Simulation summary

Calculations on Cu1 Mn1 O3 (space group Imm2) with r2SCAN+U yield a theoretical energy gap of 0.45 eV.

With HSE, we obtain for As1 K1 O5 Tc1 (space group C2/c) a theoretical energy gap of 2.31 eV.

Calculations on In1 Sb4 Sc1 Sr3 (space group Pnnm) with HSE yield a theoretical energy gap of 0.92 eV.

Calculations on Mo1 O5 Sc2 (space group Pnnm) with r²SCAN yield a theoretical energy gap of 0.67 eV.

Calculations on Ga1 Sb1 Se5 Sn1 (space group Pnma) with r2SCAN+rVV10 yield a theoretical energy gap of 0.47 eV.

Calculations on Mn2TiO6 (space group P42/mnm) with HSE yield a theoretical energy gap of 1.92 eV.

With r²SCAN, we obtain for Al4 Be1 Mg1 N8 Si2 (space group P1) a theoretical energy gap of 5.13 eV.

With HSE, we obtain for O6 Os2 Zn1 (space group P42/mnm) a theoretical energy gap of 1.48 eV.

When TaON (P21/c) is measured, the band gap is 2.37 eV (powder, optical). Calculations on baddeleyite-type tantalum oxynitride with HSE yield a theoretical energy gap of 3.17 eV.

Calculations on C7HN (space group Pnma) with HSE yield a theoretical energy gap of 0.37 eV.

With r2SCAN+rVV10, we obtain for F8 Ge1 Hf1 (space group C2/c) a theoretical energy gap of 6.49 eV.

Calculations on BaC2 (barium carbide) (space group I-4m2) with DD-r2SCANH with spin-orbit coupling yield a theoretical energy gap of 5.13 eV.